Simulation summary

K2TlVSe4 (I-42m), uniaxial strain ∥ [001]: +1% by PBEsol+DMFT -> calculated band gap 1.29 eV
In3Ga2AlAs6 (P-4m2) by HSE06 hybrid DFT -> calculated band gap 0.97 eV
LiZrIrGe (F-43m) by vdW-DF-C09 -> calculated band gap 1.56 eV
LiClF2 (C2/m) by HSE06 hybrid DFT -> calculated band gap 3.72 eV
rhombohedral BN, +1.5% equibiaxial strain in (0001) by DD-RSH-CAM -> calculated band gap 6.33 eV [measured: unstrained BN (3-layer polytype, R3m): optical gap = 5.95 eV (8 K, micro-photoluminescence)]
Y4N3 (I4/mmm) by HSE06 hybrid DFT -> calculated band gap 0.00 eV
Mg3TiAg4 (P4/mmm), with the lattice vectors of Mg3ScAg4 by r2SCAN+D3(BJ)-ATM -> calculated band gap 0.00 eV
Li3TaSe2Te2 (Cmm2) by DFT (PBEsol) -> calculated band gap 1.98 eV
BaPdTe (F-43m) by GW (G0W0 from r2SCAN) -> calculated band gap 1.13 eV
CaPdSb2O6 (R3) by HSE06 hybrid DFT -> calculated band gap 2.11 eV
K3RbCl4 (Cmmm) by evGW0@r2SCAN -> calculated band gap 8.44 eV
Ta4CoSi (I422), uniaxial strain ∥ [110]: -0.8% by SG4 -> calculated band gap 0.00 eV